Formula	Symmetry	Case	Theory	Average volume per atom [Å^3/atom]	experiment
GaAl7As8	P-4m2	+1% biaxial strain in the (001) plane	GFN1-xTB (tight binding)	22.1	-
rutile SnO2	P42/mnm	-1.5% uniaxial strain along [001]	LDA	11.7	unstrained SnO2 (P42/mnm): volume = 11.91 Å³/atom (diffraction)
monoclinic ordered NiGe0.125Si0.875	Pm	ε_biax = +2% in the (100) plane	MACE-MPA-0 (machine-learned potential)	12.5	-
cubic indium suboxide	Pn-3m	-	RPBE	23.3	-
Nb2AlC MAX phase	P6_3/mmc	pressure: 12 GPa	r²SCAN	13.7	-
tetragonal Co2NiSi6	I4/mmm	+1% [100] uniaxial strain	MACE-MPA-0 (machine-learned potential)	13.1	-
orthorhombic Ga2AlAs3	Imm2	ε_biax = +1% in the (001) plane	GFN1-xTB (tight binding)	23.4	-
trigonal Mg3H4O5	P-3m1	+1% [1-100] uniaxial strain	SevenNet-l3i5+D3(BJ) (machine-learned potential)	8.3	-
monoclinic InGa5N6	Cm	+1% [100] uniaxial strain	GGA-PBEsol	12.0	-
cubic ordered SnSe0.75S0.25	Pm-3m	-	MACE-MPA-0 (machine-learned potential)	27.1	-
hexagonal Ge3C	P6_3mc	-	GGA-PBE	17.9	-
rock-salt lanthanum arsenide	Fm-3m	ε_biax = +4.5% in the (001) plane	revPBE	32.5	unstrained LaAs (Fm-3m): volume = 28.72 Å³/atom (diffraction)
orthorhombic ordered AlP0.25As0.75	Amm2	-	PET-OMat-S (machine-learned potential)	22.8	-
monoclinic FeNbTe4	Pm	ε_biax = +3% in the (001) plane	rev-vdW-DF2	25.3	-
tetragonal ordered GaP0.4As0.4Sb0.2	I-4m2	-	GGA-PBE	23.7	-
rock-salt lead selenide	-	ε_biax = +1% in the (111) plane	GFN1-xTB (tight binding)	26.1	unstrained PbSe (Fm-3m): volume = 28.71 Å³/atom (diffraction)
orthorhombic Ti3V2N5	Immm	-1.5% [100] uniaxial strain	GGA-PBEsol	8.9	-
monoclinic ordered GaP0.2As0.8	Cm	-	PET-OMat-S+D3(BJ) (machine-learned potential)	22.4	-
rhombohedral PbHgSeTe	R3m	-	PET-OMat-S (machine-learned potential)	29.9	-
monoclinic Cd3HgZn2S6	Cm	+1.2% [100] uniaxial strain	PET-OMat-S (machine-learned potential)	24.3	-
orthorhombic ordered Zr0.5Ti0.5Cu	Amm2	ε_biax = +1.6% in the (100) plane	PET-OMAD-S (machine-learned potential)	15.6	-
monoclinic MoReS3Se	Pm	-	PBE+D3(BJ)	17.6	-
tetragonal NiCoSi2	P4/mmm	-	GGA-PBEsol	10.7	-
rhombohedral Ag2Au3Cl4Br	R3m	-	GGA-PBE	28.1	-